{"compound": "CrB-type NiPr", "method": "r2SCAN", "formation enthalpy [eV/atom]": -0.23, "expt.": "formation enthalpy = -56.2 kJ/mol (by direct synthesis calorimetry)"}
{"compound": "RbLiS", "space_group": "P4/nmm", "method": "r2SCAN", "formation enthalpy [eV/atom]": -1.39}